Calculated properties

crystal, symmetry, system, experiment, functional, remark, result
Y2ScInN4, R-3m, -, -, PET-OMAD-S (machine-learned potential), -, V/N 13.0 Å³ per atom
CuAl, P63/mmc, -, -, r2SCAN meta-GGA, -, Debye temperature Θ_D from the average sound velocity 423.7 K
zinc gallium selenide, No. 82, in the ZnGa2S4 lattice, -, PBE+D4, -, CBM effective mass 0.16 m0
anti-CdCl2-type cesium oxide, No. 166, external pressure of 4.5 GPa, Cs2O (R-3m) at ambient pressure: band gap = 2.0 eV (approximate), HSE06@PBE, -, calculated bandgap energy 3.45 eV
TaSiC2, No. 160, -, -, DFT (PBEsol), -, formation energy 0.09 eV atom⁻¹
zinc-blende ZnS, F-43m, "+1.5% uniaxial strain along [111], other dimensions held", -, MACE-MPA-0 (machine-learned potential), -, energy relative to the unstrained structure 1.853 meV/atom; uniaxial stress (tension positive) 1.939 GPa
TiMoN, R3m, -, -, MACE-MPA-0 (machine-learned potential), -, min. optical phonon freq. at Γ (imag. as negative) 129.5 cm⁻¹
YAuSn intermetallic, No. 186, in the YAuGe lattice, -, DFT (PBEsol), -, (ρλ)_c 52.91 10⁻¹⁶ Ω m²
Sc2SbP, P4/mmm, -, -, DFT (PBEsol), -, mean density of states in a window of roughly ±0.4 eV centred on E_F 0.159 states/eV per atom; G_H 48.10 GPa; VRH-averaged elastic modulus E 121.3 GPa; Γ-point frequency of the computational cell's topmost phonon branch 295.5 cm⁻¹; mixing enthalpy with respect to Fm-3m ScSb and Fm-3m ScP 131.0 meV/atom; Voigt-Reuss-Hill Poisson ratio ν_VRH 0.261
LaGe2, I4/mmm, -, -, DFT (PBEsol), -, V/N 25.6 Å³ per atom
WRe, Pm-3m, -, -, optB88-vdW, -, calculated bandgap energy 0.00 eV
niobium monoselenide, No. 221, -, -, MS2, -, mean density of states in a window of roughly ±0.2 eV centred on E_F 0.557 states/eV per atom
A15 Nb3Sn, Pm-3n, +1% biaxial strain in the (001) plane, unstrained Nb3Sn (Pm-3n): volume = 18.42 Å³/atom (diffraction), PET-OMAD-S (machine-learned potential), -, V/N 18.4 Å³ per atom
AlB2-type tantalum diboride, -, "(11-20) biaxial strain, ε = -2%", -, PET-MAD-S 1.6 (machine-learned potential), -, min. optical phonon freq. at Γ (imag. as negative) 418.0 cm⁻¹
B2 RuAl, Pm-3m, -, -, r2SCAN meta-GGA, -, electron-phonon coupling constant λ 0.390; mean free path l_e of conduction electrons at 300 K 8.736 nm
lithium cyanamide, No. 139, [001] axis strained uniaxially by -1%, -, DFT (PBE), -, directional harmonic mean hole mass ⟨1/m_h*⟩⁻¹ 1.166 m0; energy relative to the unstrained structure 0.350 meV/atom; uniaxial stress (tension positive) -0.888 GPa
WC-type niobium nitride, -, -, NbN (phase not stated): resistivity = 78 μΩ cm, DFT (PBEsol), doubtful, electrical resistivity at 300 K 30.4 uOhm cm
B2 IrAl, Pm-3m, at 6 GPa, -, AM05, -, average electron speed at the Fermi level 4.117 10⁵ m/s; direction-averaged ω_p 4.351 eV; ρ × λ (directional average) 23.59 10⁻¹⁶ Ω m²
β-molybdenum monoboride, -, -, MoB (I41/amd): volume = 10.23 Å³/atom (diffraction), PET-OMAD-S (machine-learned potential), -, V/N 10.2 Å³ per atom
HgCdSeTe, Pmm2, -, -, DFT (PBEsol), doubtful, mean linear expansion coefficient α at 300 K 4.016 10⁻⁶/K
ordered Cd0.5Zn0.5Te, No. 115, -, -, DFT (PBE), -, directional harmonic mean hole mass ⟨1/m_h*⟩⁻¹ 0.171 m0
Ru5Ir intermetallic, No. 155, -, -, DFT (PBEsol), -, electrical resistivity at 300 K 7.2 uOhm cm
rocksalt lanthanum monoselenide, -, -, "Debye temperature = 231 K (NaCl type, calorimetric, from specific heat at helium temperatures)", MACE-MPA-0 (machine-learned potential), -, longitudinal wave speed c_L in a polycrystal 4.164 km s⁻¹; shear sound speed (polycrystalline) 2.258 km s⁻¹; Debye temperature Θ_D from the average sound velocity 245.9 K
NaCl-type hafnium carbide, -, [001] axis strained uniaxially by +3%, "unstrained HfC (cubic (A1), Fm-3m): resistivity = 37 μΩ cm; unstrained HfC (rock salt, Fm-3m): resistivity = 45 μΩ cm", DFT (PBEsol), -, min. optical phonon freq. at Γ (imag. as negative) 365.4 cm⁻¹; phonon-limited basal-plane resistivity at 300 K 14.15 uOhm cm; phonon-limited electrical resistivity ρ_c at 300 K 17.13 uOhm cm; electron-phonon coupling constant λ 0.196; mean free path l_e of conduction electrons at 300 K 21.01 nm